{"compound": "MnCo2Sn", "space_group": "Fm-3m", "system": "W substituting for Mn, 1 in 8", "method": "PBEsol", "average DOS within approximately ±0.4 eV of the Fermi level [states/eV per atom]": 0.474, "DOS spin polarization near E_F [%]": 25.41, "total magnetic moment per cell [Bohr magnetons]": 39, "largest local magnetic moment (spin contribution) [Bohr magnetons]": 3.273}
{"compound": "rhombohedral OTl2", "space_group": "R-3m, No. 166", "system": "2D form, 4-layer slab", "method": "LDA", "remark": "doubtful", "hole effective mass m_h* harmonically averaged over directions [m_e]": 0.172}
{"compound": "hexagonal Ag4BaMg6", "space_group": "P-6m2, No. 187", "system": "Ca replacing Mg (11-fold site), 1/18 substitution", "method": "PBEsol", "average DOS within approximately ±0.4 eV of the Fermi level [states/eV per atom]": 0.536}
{"compound": "VTe2H", "space_group": "R3m", "method": "rVV10", "CBM effective mass [m_e]": 0.71}
{"compound": "TeY5", "system": "(110)-oriented slab, about 13 Å thick, with scandium in place of the outermost yttrium", "method": "HSE06", "work function φ [eV]": 2.86}
{"compound": "Ti5InBi2", "space_group": "I4/mcm", "system": "(101) surface, 12.0 Å film", "method": "LDA", "work function φ [eV]": 4.15}
{"compound": "rhombohedral At2FLa", "space_group": "R3m, No. 160", "system": "2D form, 4-layer slab", "method": "HSE06+D3", "remark": "doubtful: the result may have an error that comes from the set-up or the analysis", "VBM depth below vacuum [eV]": 6.31}
{"compound": "rhombohedral HSe2Ta", "space_group": "R3m, No. 160", "system": "neutral missing H atom, supercell size: 28 atoms", "method": "HSE06+D3(BJ)", "calculated largest gap near E_F [eV]": 0.772, "calculated highest occupied to lowest unoccupied eigenvalue gap [eV]": 0.284, "total magnetic moment per cell [Bohr magnetons]": 1, "largest local magnetic moment (spin contribution) [Bohr magnetons]": 0.207}
{"compound": "trigonal CNTi6", "space_group": "P-31c, No. 163", "system": "neutral missing Ti atom, supercell size: 48 atoms", "method": "HSE06", "average DOS within approximately ±0.4 eV of the Fermi level [states/eV per atom]": 0.552}
{"compound": "tetragonal Ca2In2NSr2(110) surface", "space_group": "I41/amd, No. 141", "system": "5.5-Å-thick slab", "method": "PBEsol", "work function φ [eV]": 2.72}
{"compound": "Nb3Te", "space_group": "Pm-3n", "method": "WC", "average DOS within approximately ±0.4 eV of the Fermi level [states/eV per atom]": 0.528}
{"compound": "tetragonal AsBe2PSr(100) surface", "space_group": "I4mm, No. 107", "system": "5.6-Å-thick slab", "method": "r²SCAN", "nearest-neighbor distance averaged over all atoms [Å]": 2.348, "min. internuclear distance [Å]": 2.079}
{"compound": "tetragonal BrH4P", "space_group": "P4/nmm, No. 129", "system": "neutral interstitial H, supercell size: 48 atoms", "method": "LDA+SOC", "total magnetic moment per cell [Bohr magnetons]": 0.999, "largest single-atom μ_orb (magnitude) [Bohr magnetons]": 0.004}
{"compound": "trigonal C3Hf2V", "space_group": "P-3m1, No. 164", "system": "B replacing C (next to 3 Hf and 3 V), 1/12 substitution", "method": "HSE06", "average DOS within approximately ±0.4 eV of the Fermi level [states/eV per atom]": 0.238}
{"compound": "hexagonal AlC2V4Zn(11-20) surface", "space_group": "P-6m2, No. 187", "system": "4.3-Å-thick slab", "method": "PBEsol", "average DOS within approximately ±0.2 eV of the Fermi level [states/eV per atom]": 0.639}
{"compound": "monoclinic Ge6Si5Sn", "space_group": "P2, No. 3", "system": "Sb replacing Ge (next to 3 Si and 1 Sn), 1/12 substitution", "method": "PET-OMat-S (machine-learned potential)", "substitution energy [eV]": 0.67}
{"compound": "IrCo2Ni2Al5", "space_group": "P4mm", "method": "PET-OMat-S (machine-learned potential)", "C44 [GPa]": 122.3, "Poisson's ratio (Hill)": 0.290, "speed of sound (longitudinal, polycrystalline) [km s⁻¹]": 6.141, "speed of sound (shear waves, polycrystal) [km s⁻¹]": 3.339, "Debye temperature Θ_D from the average sound velocity [K]": 481.1}
{"compound": "CdF6Hf", "system": "(001)-oriented slab, about 8 Å thick, with chlorine in place of the outermost fluorine", "method": "PBEsol", "calculated lowest direct band-gap energy E_dir [eV]": 3.653}
{"compound": "cubic AlTi7", "space_group": "Fm-3m, No. 225", "system": "Ga replacing Al, 1/4 substitution", "method": "PET-OMat-S (machine-learned potential)", "substitution energy [eV]": -0.17}
{"compound": "hexagonal Ba4CuPdZn2(11-20) surface", "space_group": "P-6m2, No. 187", "system": "11.2-Å-thick slab", "method": "r²SCAN+rVV10", "surface energy per unit area [J m-2]": 0.61}
{"compound": "tetragonal BeTe4Zn3(100) surface", "space_group": "I-42m, No. 121", "system": "11.9-Å-thick slab", "method": "PBEsol", "calculated band gap [eV]": 1.01}
{"compound": "monoclinic La2MgY", "space_group": "C2/m, No. 12", "system": "neutral missing Y atom, supercell size: 32 atoms", "method": "optPBE-vdW", "average DOS within approximately ±0.4 eV of the Fermi level [states/eV per atom]": 1.373}
{"compound": "monoclinic ordered Sn0.5Ge0.5Te(010) surface", "space_group": "Cm, No. 8", "system": "8.6-Å-thick slab", "method": "PBEsol", "VBM depth below vacuum [eV]": 4.51}
{"compound": "C54 Si2Ti", "method": "rMS-RPBEl", "remark": "doubtful: it includes the strain energy of another functional's geometry", "ΔE_f [eV atom⁻¹]": -0.53, "experimental value": "formation enthalpy -170.9 kJ/mol, or -0.5904 eV/atom (powder, high-temperature calorimetry)"}
{"compound": "cubic ordered Ba0.75Ca0.25O", "space_group": "Pm-3m, No. 221", "method": "HSE06", "calculated band gap [eV]": 3.41}
{"compound": "Ti3AlC", "space_group": "R-3m", "system": "Br substituting for C, 1 in 7", "method": "r²SCAN+SOC", "average DOS within approximately ±0.4 eV of the Fermi level [states/eV per atom]": 0.795}
{"compound": "BaPtZnIn", "space_group": "R3m", "system": "(11-20) surface, 4.5 Å film", "method": "HISS+SOC", "remark": "doubtful: it includes the strain energy of another functional's geometry", "surface energy per unit area [J m-2]": 0.74}
{"compound": "CsCl-type CuPd", "system": "Ge replacing Pd, 1/16 substitution", "method": "HSE06", "remark": "doubtful", "average DOS within approximately ±0.4 eV of the Fermi level [states/eV per atom]": 0.225}
{"compound": "tetragonal SeTa2", "space_group": "P4/nmm, No. 129", "system": "P replacing Se, 1/8 substitution", "method": "LDA", "average DOS within approximately ±0.4 eV of the Fermi level [states/eV per atom]": 0.547}
{"compound": "Co3Ga", "system": "(100)-oriented slab, about 7 Å thick, with indium in place of the outermost gallium", "method": "r²SCAN", "average DOS within approximately ±0.2 eV of the Fermi level [states/eV per atom]": 0.647, "DOS spin polarization near E_F [%]": -45.92, "largest local magnetic moment (spin contribution) [Bohr magnetons]": 1.933}
{"compound": "monoclinic ordered In0.5GaAl0.5Se3", "space_group": "C2/c, No. 15", "method": "HSE06", "calculated lowest direct band-gap energy E_dir [eV]": 1.078}
{"compound": "monoclinic GePd5(110) surface", "space_group": "C2/m, No. 12", "system": "8.9-Å-thick slab", "method": "HISS", "work function φ [eV]": 4.98}